With DFT-r2SCAN, we obtain for Sc2MgTiB4N2 (R3m) a formation energy of -1.1 eV per atom.
With DFT-HSE06, we obtain for Al2SiO5 (R32) a calculated direct band gap of 7.62 eV. In experiments on Al2SiO5 (Pnma), the band gap is 9.1 eV (single crystal, XPS valence edge plus core-level electron energy loss onset).
With DFT-PBEsol, we obtain for CsNb6S8 (P-6) a magnetic moment of 0.0 μB/atom.
With r2SCAN+rVV10, we obtain for Tl4Si2Te5Se (C2) a magnetic moment of 0.0 μB/atom.
With DFT-r2SCAN, we obtain for a (10-2)-oriented surface of lithium metaborate (LiBO2) (P21/c) a specific surface energy of 0.4 J m⁻².
Calculations on TiS2 (I-42d) with DFT-HSE06 yield a magnetic moment of 0.0 μB/atom.
Calculations on LiMgAl6 (Fm-3m) with DFT-PBEsol yield a K0 of 68 GPa.
With DFT-HSE06, we obtain for InGaF6 (Pn-3) (carriers: electrons) a minimum vertical separation between the two lowest conduction bands near the CBM (HSE06) of 2.37 eV and a minimum vertical separation between the two lowest conduction bands near the CBM (HSE06, up to 5 eV) of 2.37 eV.
Calculations on LaOTe (P4/nmm) with DFT (LDA) yield a magnetic moment of 0.0 μB/atom.
Calculations on Zr6RuOs2 (I4/mmm) with revTPSS yield a calculated VBM–CBM gap of 0.0 eV.
With r2SCANh, we obtain for Ba2InUS6 (P21/c) a site magnetic moment (max.) of 1.19 μ_B, a saturation magnetisation μ_0M_s of 0.00 T and a FM stabilisation energy against the most favourable competing order of -5 meV per magnetic atom.
With DFT-r2SCAN, we obtain for GdFeO3-type SRO a cell volume per atom of 12 Å3/atom. In the lab, it shows a volume of 12.08 Å³/atom (diffraction).
With DFT-r2SCAN, we obtain for MgHgAu4O8 (P2/c) a shear modulus of 43 GPa and an E of 114 GPa.
Calculations on GaAlGeSiAs2 (P63mc) with HSE06 with spin-orbit coupling where it matters, over all directions yield an effective mass of electrons of 0.34 m_0.
With DFT-r2SCAN, we obtain for PtIrTeSe3 (Pnma) a formation energy of -0.4 eV per atom.
Calculations on Ga4Al5 (R-3m) (spin-orbit: if heavy) with linear response in r2SCAN yield a λe-ph of 0.67.
With phonons alone in r2SCAN, at 300 K, we obtain for Li4C4Bi (R-3m) a r2SCAN electron mean free path at 300 K of 17.0 nm.
With r2SCAN+rVV10, we obtain for AgCuHgGeTe4 (I-4) a K0 of 51 GPa.
With r2SCAN+rVV10, we obtain for Cs2NiTe2 (Pbam) a mass density of 5.48 g cm⁻³ and a cohesive energy of 3.15 eV per atom.
Calculations on Li3Ti4NiPt3In3Sn (Cm) with r2SCAN+rVV10 yield a formation energy of -0.7 eV per atom.
With AMSET without the carriers' screening of phonons (r2SCAN's bands fitted to HSE06's, with spin-orbit coupling), we obtain for La3AlTe6 (Cmc21) (temperature: 900, bands: hse06, carriers: holes, doping: 19) a hole mobility at 900 K (AMSET) of 2 cm² V⁻¹ s⁻¹, an AMSET-calculated p-type mobility at 900 K along the axis with the second-highest mobility of 2 cm² V⁻¹ s⁻¹, a relative contribution of polar optical phonons to hole scattering in the pure crystal at 900 K of 95 %, an inverse hole lifetime due to polar phonons in the impurity-free crystal at 900 K of 402.8 per ps, an AMSET-calculated mobility at 900 K for a hole concentration of 10¹⁹ cm⁻³ of 2 cm² V⁻¹ s⁻¹ and an AMSET electrical conductivity at 900 K for a hole concentration of 10¹⁹ cm⁻³ of 4 S/cm.
Calculations on SrCu2O2 (I41/amd) with r2SCAN+U yield a formation energy of -1.6 eV per atom.
Calculations on CoNi2 (I4/mmm) with DFT-r2SCAN yield a site magnetic moment (max.) of 2.00 μ_B, a saturation magnetisation μ_0M_s of 1.20 T, a magnitude of the spin polarisation of the Fermi-level density of states of 64 % and a FM stabilisation energy against the most favourable competing order of 57 meV per magnetic atom.
With r2SCAN, for the best-conducting or the mean polarisation, we obtain for Si13C14P (R3) an energy ħω_pl of the lowest plasma resonance (highest-conductivity or mean polarisation) of 1.28 eV.
Calculations on a (111)-oriented surface of TlBi2SbTe2I6 (C2) with r2SCAN+rVV10 yield a specific surface energy of 0.2 J m⁻².
Calculations on AlSi2ON3 (P63/m) with DD-r2SCANH yield a DD-r²SCANH Eg(min. direct) − Eg(fundamental) of 0.00 eV.
With DFT-r2SCAN, we obtain for Cu2BeTiSe4 (P-42m) a K0 of 39 GPa.
Calculations on ZrNbSe2 (P-6m2) with DFT-r2SCAN yield a K0 of 139 GPa.
Calculations on Ti2NbC2N (P-3m1) with DFT-r2SCAN yield a magnetic moment of 0.0 μB/atom.
Calculations on germanium monosulfide (GeS) (Cmcm) with r2SCAN+D4 with independent particles and HSE06's gap yield a variation of the optical absorption onset with polarisation of 1.47 eV, a photovoltaic efficiency limit for an absorber thickness of 500 nm of 23.4 %, an ion-clamped dielectric constant within the independent-particle approximation (IPA) of 8.00 and an α at λ = 589 nm of 18.07 per μm. In experiments on GeS (Pnma), the electronic permittivity is 14.8 (along c).
Calculations on LiBa4Ge2ON5 (P-1) with DFT-r2SCAN yield a shear modulus of 23 GPa and an E of 62 GPa.
With PBE0, we obtain for BaCa(O2)2 (P-1) a magnetic moment of 0.0 μB/atom.